Simulation summary

Within SevenNet-0 (machine-learned potential), Li2CoNiO4 [P-3m1] (remark: without LO-TO splitting) is found to have a maximum zone-center phonon frequency (no LO-TO splitting) of 494 cm⁻¹.
Within GW (G₀W₀@PBEsol), wurtzite AlN is found to have a calculated E_g^dir of 5.853 eV. In the lab, it shows a band gap of 6.2 eV (adamantine, 300 K).
Within DFT-PBE, Zr4S5TeSe2 [Cm] (remark: doubtful: it includes the strain energy of another functional's geometry) is found to have an E_f of -1.39 eV per atom.
Within DFT-PBEsol, orthorhombic Au3Cu3Sn2 [Amm2] (uniaxial [010] strain of -4.5%, laterally clamped) is found to have a DOS near E_F (about ±0.2 eV) of 0.256 states/eV per atom, a strain energy E_s of 15.78 meV per atom and an axial stress under uniaxial loading (tensile positive) of -7.088 GPa.
A sheet of CrNbSe4 was studied in PW91, where its net magnetization equals 0.47 Bohr magnetons per atom.
Within PET-MAD-S 1.6 (machine-learned potential), orthorhombic Ge4NbTa [F222] (remark: without LO-TO splitting) is found to have a maximum zone-center phonon frequency (no LO-TO splitting) of 270 cm⁻¹.
Bi-I (under 6 GPa pressure) was studied in r²SCAN+rVV10 (remark: doubtful), where its DOS near E_F (about ±0.2 eV) equals 0.050 states/eV per atom.
tetragonal HfO6Pb2Zr [P4mm] was studied in DFT-PBEsol, where its E_f equals -2.61 eV per atom.
A sheet of NbMoS3Se (-1.5% uniaxial strain along a shortest lattice vector) was studied in r²SCAN+rVV10, where its DOS near E_F (about ±0.2 eV) equals 0.436 states/eV per atom.
trigonal C3NbTa2 [P-3m1] was studied in MACE-MPA-0 (machine-learned potential), where its E_f equals -0.61 eV per atom.
Within DFT-PBEsol, tetragonal Ba2HfO6Pb [I4/m] is found to have an electron band mass of 0.39 m0.
Within DFT-PBE, hexagonal Se2TaTe2W [P-6m2] is found to have a DOS near E_F (about ±0.2 eV) of 0.523 states/eV per atom.
Within HSE06@PBE, monoclinic CdGeI4 [Pm] (uniaxially strained by -0.75% along [010]) is found to have a calculated E_gap of 2.45 eV.
antifluorite Br6K2Pt was studied in GW (G₀W₀@PBEsol), where its calculated E_gap equals 3.05 eV.
Within SCAN, HfTi3N4 [Cmmm] (+2.25% shear strain between [100] and [010]) is found to have a DOS near E_F (about ±0.2 eV) of 0.403 states/eV per atom.
BaSrHfZrO6 [P2/m] (at 4 GPa) was studied in RPBE, where its mean atomic volume equals 14.6 Å^3/atom.
Within DFT-PBEsol, tetragonal O6Pb2TiZr [P4/mmm] is found to have a bulk modulus B of 179 GPa. When PbZr0.5Ti0.5O3 (alloy) is measured, the bulk modulus is 76 GPa (ceramic, sample possibly porous).
simple cubic As was studied in DFT-PBE, where its DOS near E_F (about ±0.2 eV) equals 0.420 states/eV per atom and its mean magnitude of the group velocity on the Fermi surface equals 16.33 10⁵ m/s.
Within DFT-PBEsol, orthorhombic Ag3Cu3Sn2 [Pmm2] ((100) biaxial strain, ε = -0.5%) is found to have a first-shell Sn bond distance (max.) of 2.985 angstrom and a lattice strain Δd/d_0 of the (100) planes of 0.567 %.
triclinic NbS8TaW2 [P1] was studied in DFT (r2SCAN) (remark: doubtful: it includes the strain energy of another functional's geometry), where its E_f equals -1.06 eV per atom.
monoclinic AlGaIn2OS5 [Cm] (uniaxially strained by -2.4% along [010]) was studied in DFT (r2SCAN), where its electron band mass equals 0.20 m0.
Within r²SCAN+D3(BJ), trigonal S4TiZr [P-3m1] ((0001) biaxial strain, ε = +2.4%) is found to have a lattice strain Δd/d_0 of the (0001) planes of -1.118 %.
BiScO3 [Pmm2] was studied in PBE+D3(BJ), where its mean atomic volume equals 14.8 Å^3/atom. When BiScO3 (C2) is measured, the volume is 13.73 Å³/atom (diffraction).
Within AM05, tetragonal Cl6Cs2PbSn [P4/m] is found to have a calculated E_gap of 1.39 eV.
orthorhombic GeO4Si [Cmmm] was studied in PET-OMat-S+D3(BJ) (machine-learned potential), where its polycrystalline shear modulus in the Voigt-Reuss-Hill approximation equals 148.4 GPa, its polycrystalline Young's modulus (Hill) equals 371.5 GPa, its ν_H equals 0.252, its isotropic aggregate V_P equals 9.246 km/s, its polycrystalline transverse sound velocity equals 5.326 km/s and its Debye temperature derived from elastic moduli equals 855.6 K.
Fe3PtNi8 [Pmmm] was studied in DFT-PBE, where its net magnetization equals 1.15 Bohr magnetons per atom.
CoPdGeSi [Pmn21] was studied in SevenNet-0 (machine-learned potential) (remark: doubtful: it relaxed to a cell whose proportions differ from the given one's by over 8%), where its lowest q = 0 optical phonon frequency ν_opt (minus sign if imaginary) equals 79.20 cm⁻¹.
Within DFT-PBE, Mn4Si3Sb5 [P-4m2] is found to have a mean atomic volume of 17.7 Å^3/atom.
orthorhombic Ag2F7FeSc [Imma] was studied in PBE+U, where its mean atomic volume equals 15.0 Å^3/atom.
tetragonal ClOY [P4/nmm] ((110) biaxial strain, ε = +3%) was studied in DFT-PBE, where its static relative permittivity equals 28.8.
tetragonal Ga2PSb [P-4m2] (P-4m2-type order, 50% pairs of dissimilar atoms) was studied in SevenNet-0 (machine-learned potential), where its E_f equals -0.23 eV per atom.
Within DFT (LDA), tetragonal Ag2AsBaP [I4mm] (in the BaCu2PAs lattice) is found to have a calculated E_gap of 0.00 eV.